{"compound": "rhombohedral BaTiO3", "space_group": "R3m", "system": "+1.5% biaxial strain in the (0001) plane", "method": "DFT-PBE", "volume [Å³/atom]": 13.9, "experimental value": "unstrained BaTiO3 (R3m): volume 12.85 Å³/atom (diffraction)"}
{"compound": "Mg3Zn2O5", "space_group": "I4/mmm", "system": "at 20 GPa", "method": "MACE-MPA-0 (machine-learned potential)", "volume [Å³/atom]": 8.9}